DFT results

crystal, symmetry, case, observed, theory, remark, result
zinc-blende ZnSe, -, -, volume = 22.55 Å³/atom (diffraction), DFT-PBEsol, -, V/N 22 Å3/atom
trigonal Hf3Mo3C4Si2, P-3m1, -, -, SevenNet-l3i5 (machine-learned potential), -, E_f -0.5 eV per atom
trigonal AlYO3, P3m1, -, -, GW (G0W0 from PBE), -, computed E_gap 4.4 eV
triclinic LiBiV4O12, P-1, at 7.5 GPa, -, DFT (r2SCAN), -, hole conductivity effective mass (directional harmonic mean) 0.852 m_0
WMoSe2Te2, P-6m2, +2.4% biaxial strain in the (0001) plane, -, PBE+D3(BJ), -, strain perpendicular to the (0001) plane -0.977 %
monoclinic ordered Hf0.5Ti0.5O2, P2/c, +1.6% biaxial strain in the (001) plane, -, DFT-PBE, -, maximum first-shell Hf–neighbour separation r_max 2.252 Å; strain perpendicular to the (001) plane -1.242 %
monoclinic CuInW2O8, C2/c, +1% biaxial strain in the (001) plane, unstrained CuInW2O8 (C2/c): volume = 11.68 Å³/atom (diffraction), DFT-PBEsol, -, V/N 12 Å3/atom
orthorhombic W3SnS4Se4, Pmm2, -, -, PBE+D3(BJ), -, computed E_gap 0.0 eV
trigonal ordered CuIn0.5Ga0.5O2, P-3m1, "+2.4% biaxial strain in the (0001) plane, other dimensions held", -, MACE-MPA-0 (machine-learned potential), without LO-TO splitting, highest-frequency Γ mode without LO–TO splitting 627 cm^-1
SiGe, C2/c, at 1 GPa, -, DFT-PBE, doubtful, electron effective mass 0.27 m_0
hexagonal ordered In0.5Al0.5N, P-6m2, -, -, DFT (r2SCAN), -, V/N 13 Å3/atom
hexagonal WN (tungsten mononitride), P63/mmc, "-4.5% biaxial strain in the (0001) plane, other dimensions held", -, PET-OMat-S (machine-learned potential), -, total energy per atom referenced to zero strain 130.2 meV/atom; mean in-plane stress σ∥ (positive = tensile) -50.11 GPa
GeSSe, P2/m, -, -, optB88-vdW, -, compression modulus 40 GPa
ordered MoS0.5Se1.5, -, 2D slab, -, DFT-PBEsol, doubtful, ionisation energy 5.7 eV
orthorhombic B3N2P, Imm2, -, -, DFT-PBE, doubtful, hole conductivity effective mass (directional harmonic mean) 0.367 m_0
rhombohedral InGaNAs, R3m, -3% biaxial strain in the (0001) plane, -, DFT-PBE, -, computed E_gap 0.0 eV
tetragonal In2AlP2As, I-4m2, -, -, DFT-PBE, -, elastic tensor component C13 48.60 GPa; elastic tensor component C33 90.01 GPa; elastic tensor component C44 41.75 GPa
cubic AlCu, Pm-3m, -, -, SCAN, -, mean density of states in a window of roughly ±0.2 eV centred on EF 0.276 states/eV per atom; mean magnitude of the group velocity on the Fermi surface 9.411 10⁵ m/s
MgCu2-type Be2Ti, -, at 9 GPa, -, DFT-PBEsol, -, net magnetic moment μ 0.4 μB per atom
tetragonal ordered Si0.5Ge0.25Sn0.25, P-4m2, -, -, revPBE, -, V/N 26 Å3/atom
cubic Li2IrZn, F-43m, -, -, optB86b-vdW, -, V/N 13 Å3/atom
L10 TiGa, -, +2.4% biaxial strain in the (001) plane, -, DFT (r2SCAN), -, V/N 16 Å3/atom
La3TaO7, C2221, -, -, r²SCAN+rVV10, doubtful, electron effective mass 1.34 m_0
ZrTaNbN3, Imm2, +2.4% biaxial strain in the (001) plane, -, PET-OMAD-S (machine-learned potential), -, total energy per atom referenced to zero strain 16.95 meV/atom; mean in-plane stress σ∥ (positive = tensile) 9.999 GPa
Bi2Se3 (bismuth triselenide), -, 2D slab, -, DFT-PBEsol, -, wavenumber of the lowest-lying optical phonon at the Brillouin zone centre (negative if imaginary) 41.41 cm^-1
trigonal Ag2Pb2Ni3O6, P-31m, -, -, PBE+U, -, maximum local spin moment 1.470 Bohr magnetons
orthorhombic VW, Cmmm, -, -, DFT (r2SCAN), without LO-TO splitting, highest-frequency Γ mode without LO–TO splitting 276 cm^-1
orthorhombic In6P5As, C222, -, -, DFT (LDA), -, V/N 25 Å3/atom
HfV3N4, Cmmm, on the lattice of HfTi3N4, -, DFT-PBE, doubtful, mean density of states in a window of roughly ±0.2 eV centred on EF 0.727 states/eV per atom; near-EF spin polarization 43.81 %; maximum local spin moment 1.194 Bohr magnetons
PbCl2 (lead dichloride), -, "2D slab, -0.5% uniaxial strain along a shortest lattice vector", -, hybrid DFT (HSE06), -, computed smallest direct gap 4.729 eV
tetragonal Ca3V2O5F2, I4/mmm, -, -, PBE+U, -, net magnetic moment μ 0.0 μB per atom
cubic HgInAl, F-43m, -, -, DFT-PBE, -, E_f 0.2 eV per atom